Simulation summary

monoclinic Na4Y2ScInS8 [C2/m], +3% biaxial strain in the (100) plane by hybrid DFT (HSE06) -> calculated energy band gap 2.14 eV
trigonal Cu2HfP2 [P-3m1], -1% biaxial strain in the (0001) plane by DFT-PBEsol -> calculated energy band gap 0.00 eV
cubic perovskite lanthanum aluminate, +2% biaxial strain in the (001) plane by HSE06@PBE -> calculated energy band gap 4.77 eV; vs observed: unstrained LaAlO3 (perovskite, R-3c): band gap 5.6 eV
monoclinic CsIBr [C2/m], C2/m order with 100% unlike pairs by DFT (r2SCAN) -> calculated energy band gap 2.10 eV
triclinic C6H14P4O4Te2 [P-1], +2.4% biaxial strain in the (001) plane, other dimensions held by DD-r²SCANH -> calculated energy band gap 1.77 eV
tetragonal calcium orthostannate (Ca2SnO4) [I4/mmm] by OFR2 -> calculated energy band gap 3.03 eV; vs observed: Ca2SnO4 (Pbam): band gap 5.05 eV
1T-titanium diselenide, +0.75% uniaxial strain along [11-20] by rev-vdW-DF2 -> calculated energy band gap 0.00 eV; vs observed: unstrained TiSe2 (1T, normal state (1x1x1), P-3m1): band gap 0.07 eV (300 K, earlier equilibrium experiments)
tetragonal Pd5AuIn4 [P4/mmm], +3% biaxial strain in the (100) plane, other dimensions held by DFT-PBEsol -> calculated energy band gap 0.00 eV
orthorhombic V6MnCo [Amm2] by r²SCAN+rVV10 -> calculated energy band gap 0.00 eV
trigonal ScBN2 [P3m1] by DD-PBE0 -> calculated energy band gap 2.92 eV
tetragonal CsRbSnI6 [I-4m2] by HSE12 -> calculated energy band gap 0.91 eV
monoclinic C2H4Sb4 [P2_1/c], -2% biaxial strain in the (010) plane by optB88-vdW -> calculated energy band gap 0.00 eV
tetragonal CoPtNi2Si4 [I4mm] by optB88-vdW -> calculated energy band gap 0.00 eV
Zr2TiPd2Ni2As4 [Pm] by hybrid DFT (HSE06) -> calculated energy band gap 0.00 eV
Se [R-3m], at 2 GPa by DFT (LDA) -> calculated energy band gap 0.00 eV; vs observed: Se (hexagonal, P3121) at ambient pressure: band gap 1.74 eV (300 K)
orthorhombic molybdenum monoarsenide (MoAs) [Cmcm], on the lattice of NbAs by hybrid DFT (HSE06) -> calculated energy band gap 0.00 eV
hexagonal Nb4Ga3 [P6/mmm], +1% uniaxial strain along [1-100] by hybrid DFT (HSE06) -> calculated energy band gap 0.00 eV
rhombohedral cadmium cyanamide (CdCN2) [R-3m] by hybrid DFT (HSE06) -> calculated energy band gap 3.65 eV
TaVIr10 [Imm2], +2.4% biaxial strain in the (001) plane by DFT-PBEsol -> calculated energy band gap 0.00 eV
orthorhombic ordered HgSn0.5Si0.5P2 [Aem2] by GW (G0W0@HSE06) -> calculated energy band gap 0.62 eV
trigonal Pb2CdBr6 [P-31m] by DSH -> calculated energy band gap 4.37 eV
orthorhombic hafnium triselenide (HfSe3) [Cmcm], +1% biaxial strain in the (010) plane by r²SCAN+rVV10 -> calculated energy band gap 0.54 eV; vs observed: unstrained HfSe3 (ZrSe3 type, P21/m): optical gap 1.02 eV (diffuse reflectance spectroscopy)
monoclinic TlNbOBr4 [C2], +1.6% biaxial strain in the (010) plane, other dimensions held by hybrid DFT (HSE06) -> calculated energy band gap 1.90 eV
Sr2ScAgO6 [Fm-3m] by DD-r²SCANH -> calculated energy band gap 1.59 eV
Sc2H2FBr3 [P3m1] by rev-vdW-DF2 -> calculated energy band gap 2.82 eV
orthorhombic ScNbF8 [Amm2] by DD-r²SCANH -> calculated energy band gap 8.37 eV
tetragonal MgNa2SnS4 [P-42m] by DFT (r2SCAN) -> calculated energy band gap 2.01 eV
monoclinic Pb5H10N2Te2 [C2/c], at 6 GPa by hybrid DFT (HSE06) -> calculated energy band gap 1.04 eV
tetragonal BaLuCuNiO5 [P4mm] by rSCAN -> calculated energy band gap 0.00 eV
rhombohedral LiTaO2 [R3m] by DFT-PBEsol -> calculated energy band gap 1.87 eV
cubic Ta6AgAu [Pm-3] by DFT (LDA) -> calculated energy band gap 0.00 eV
Mg2Cd3ZnS6 [P2/m] by mBJ -> calculated energy band gap 1.61 eV